Computed values

We ran PET-OMAD-S (machine-learned potential) on ordered Cd0.6Zn0.4S (#8) and found that its cell volume per atom is 22.4 Å³ per atom.
We ran GGA-PBE on La substituting for Sr in SrGaAlTe4 (I222) (1 in 4) and found that its unit-cell edge length a is 6.768 Å, its b-axis lattice constant is 8.272 Å, its lattice constant c is 8.306 Å, its doped-site bond distance d_avg, averaged over the 8 nearest neighbours is 3.418 Å and its lattice volume change on a per-atom basis is -1.796 %.
When a neutral Ge-on-Si antisite in GeSi2N4 (I-42d) (28-atom cell, from the pure elements) is calculated with MACE-MPA-0 (machine-learned potential), the defect formation energy is 2.48 eV.
When ordered CdS0.8Te0.2 (#160) is calculated with MACE-MPA-0 (machine-learned potential), the c44 is 11.97 GPa.
We ran LDA on the AlNbN2 (11-20) surface (#166) (7.2 Å thick film) and found that its average nearest-neighbour interatomic distance is 2.000 Å, its film thickness t from the outermost nuclear positions is 5.718 Å and its minimum distance between any two atoms is 1.932 Å.
When the (001) face of TiO2 (titanium(IV) oxide) (#62) (18.1 Å thick film) is calculated with GGA-PBE, the valence band maximum below the vacuum level is 6.59 eV. In the lab, TiO2 (P42/mnm) shows an ionisation energy of 7.57 eV (single crystal, (001) face, UPS work function plus XPS valence-band edge).
We ran GGA-PBE on the (110) surface of galena (PbS) (Fm-3m) (10.4 Å film) and found that its electron work function is 4.19 eV. When PbS (Fm-3m) is measured, the work function is 4.8 eV.
We ran LDA on neutral O in an interstitial position in ordered Sn0.25Si0.25Ge0.5 (#160) (32 atoms per supercell, pure elements as reference) (remark: doubtful: it includes the strain energy of another functional's geometry) and found that its defect formation energy is -2.90 eV.